Computed values

At the r2SCAN+rVV10 level, ScAl13As14 [R3] shows an atomic volume of 23 Å³/atom.
Experimentally, TiAg (P4/nmm) has a formation enthalpy of -3.199 kJ/mol (powder, direct synthesis calorimetry). According to r2SCAN, TiAg [P-3m1] has an enthalpy of formation of 0.1 eV/atom.
At the HSE06 level, β-GaGeTe shows a calculated E_gap of 0.9 eV.
At the r2SCAN level, the point defect V_Ni^{0} in WMo2Ni3Pd3 [Pbcm] (Ni-rich regime) shows a formation enthalpy of 2.0 eV.
At the r2SCAN level, HfTi3C3N [Pm] shows a shear modulus G of 202 GPa and a modulus of elasticity in tension of 483 GPa.
At the MS2 level, IrPt5Zn3Al3 [P3m1] shows an enthalpy of formation of -0.7 eV/atom.
According to PBEsol, Zr4NiGe(211) [I422] (ISPIN = 1) has a surface energy σ of 1.9 J m⁻².
According to r2SCAN+rVV10, with faces that a learned potential relaxed and DFT didn't, Li9Sr2Cu19 [P-3m1] has a 5 nm particle formation energy from slabs optimized with a machine learning potential rather than DFT of 0.120 eV/atom.